Simulation summary

Formula, Symmetry, Method, Remark, Compression modulus [GPa], experimental value
rhombohedral ordered Hf₀.₈Zr₀.₂N, No. 166, MACE-MPA-0 (machine-learned potential), -, 271, -
rhombohedral YGdP₂, No. 166, PET-OMat-S (machine-learned potential), -, 79, -
rhombohedral antimony sulfide, No. 166, PET-OMat-S+D3(BJ) (machine-learned potential), -, 38, "Sb2S3 (Pnma): bulk modulus = 27.2 GPa (300 K, synchrotron powder XRD)"
monoclinic AlSc₂YN₄, No. 10, DFT (PBEsol), -, 201, -
hexagonal YGaLu₂O₆, No. 187, MACE-MPA-0+D3(BJ) (machine-learned potential), -, 153, -
cubic AlLi₂Ti, No. 225, SevenNet-l3i5 (machine-learned potential), -, 36, -
cubic calcium iron hydride, No. 225, DFT (PBE), -, 60, -
rhombohedral ScHgF₄, No. 166, SevenNet-0 (machine-learned potential), -, 72, -
rhombohedral HfGe₄SiN₈, No. 160, PET-OMAD-S (machine-learned potential), -, 240, -
hexagonal Al₃Rh, No. 187, PET-OMat-S (machine-learned potential), -, 103, -
monoclinic Sn₄Au₂NiCo, No. 12, SevenNet-l3i5 (machine-learned potential), -, 94, -
Ga4P3As, Pm, r2SCAN meta-GGA, -, 84, -
hexagonal AlBNAs, No. 187, DFT-LDA, -, 77, -
monoclinic ordered Zr₀.₂₅Ti₀.₇₅WSi₂, No. 6, MACE-MPA-0 (machine-learned potential), doubtful: it relaxed to a cell whose proportions differ from the given one's by over 8%, 171, -
dhcp palladium, -, GFN1-xTB (tight binding), -, 148, "Pd (fcc, Fm-3m): bulk modulus = 181 GPa"
orthorhombic ZnSrOTe, No. 63, SevenNet-l3i5 (machine-learned potential), -, 47, -
orthorhombic V₂HfO₆, No. 21, PET-OMat-S (machine-learned potential), -, 12, -
orthorhombic NbWHf₂O₈, No. 65, PET-OMat-S (machine-learned potential), -, 202, -
InGaAlAs3, P3m1, PET-MAD-S 1.6 (machine-learned potential), -, 62, -
Mg3CdZn2Se6, P3m1, PET-OMat-S (machine-learned potential), -, 47, -
hexagonal ordered AlSe₀.₅S₀.₅, No. 187, PBE+D3(BJ), -, 33, -
rhombohedral AlB₄N₅, No. 160, GFN1-xTB (tight binding), -, 292, -
tetragonal niobium phosphide, No. 109, SevenNet-l3i5 (machine-learned potential), -, 193, bulk modulus = 207 GPa (synchrotron XRD in a diamond anvil cell)
rhombohedral Ti₂NiZnO₆, No. 146, rigid-ion Morse (force field), -, 170, -